Calculated properties

According to r²SCAN, Sc₅Mg [Cm] has a mean atomic volume of 24.6 A^3/atom.
Experiment gives K2Al(SO4)F3 (Pbcn) a volume of 13.97 Å³/atom (diffraction). At the r²SCAN level, K₂Al(SO₄)F₃ [Pbcn] shows a mean atomic volume of 14.1 A^3/atom.
At the r2SCAN+rVV10 level, Sr₆N₂Te₃ [R3̄c] shows a mean atomic volume of 29.0 A^3/atom.
According to r²SCAN, Ti₄WC₅ [R3̄m] has a mean atomic volume of 10.2 A^3/atom.
When PrMg3 (Fm-3m) is measured, the volume is 25.48 Å³/atom (diffraction). At the r²SCAN level, PrMg3 [Fm-3m] shows a mean atomic volume of 25.7 A^3/atom.
According to r²SCAN, Y2MnIr3 [P63/mmc] has a mean atomic volume of 17.8 A^3/atom.
According to r²SCAN, Ti₅Ga₂Sn₂ [P2₁/c] has a mean atomic volume of 18.1 A^3/atom.
At the r²SCAN level, Y6BS5 [C2/m] shows a mean atomic volume of 21.1 A^3/atom.
According to r²SCAN, LaCuAl₆ [P4/mmm] has a mean atomic volume of 19.2 A^3/atom.
According to r²SCAN, Zn(NO₃)₂ [Pa3̄] has a mean atomic volume of 11.6 A^3/atom.
At the r2SCAN+U level, V₂O₃F [Amm2] shows a mean atomic volume of 10.5 A^3/atom.
At the r²SCAN level, La₅MgAg₄ [P4/mmm] shows a mean atomic volume of 28.5 A^3/atom.
At the r2SCAN+rVV10 level, Fr2LiEuBr6 [Fm-3m] shows a mean atomic volume of 34.2 A^3/atom.
At the r2SCAN+rVV10 level, C₂₄H₁₂Cl₄FeO₁₀S₈ [C2/m] shows a mean atomic volume of 13.4 A^3/atom.
At the r²SCAN level, Li₄PdSnO₆ [C2] shows a mean atomic volume of 9.5 A^3/atom.
At the r²SCAN level, GeRuS [Pmn2₁] shows a mean atomic volume of 15.9 A^3/atom.
According to r²SCAN, KSc₂InS₄ [P6̄m2] has a mean atomic volume of 22.8 A^3/atom.
According to r2SCAN+rVV10, Fr₃H₂I [P3̄m1] has a mean atomic volume of 40.8 A^3/atom.
According to r2SCAN+rVV10, Sr3NAt3 [C2/m] has a mean atomic volume of 37.5 A^3/atom.
At the r²SCAN level, AgGeO(AsO₄) [C2/c] shows a mean atomic volume of 11.5 A^3/atom.
According to r2SCAN+U, Bi₂NiRuO₆ [P2₁/c] has a mean atomic volume of 12.3 A^3/atom.
According to r²SCAN, CaCuPuS₃ [Cmcm] has a mean atomic volume of 21.5 A^3/atom.
According to r2SCAN+rVV10, Rb₃Bi₂Br₉ [P2₁/c] has a mean atomic volume of 36.5 A^3/atom.
According to r²SCAN, Ce₂Ru₂Sn [Cmmm] has a mean atomic volume of 22.0 A^3/atom.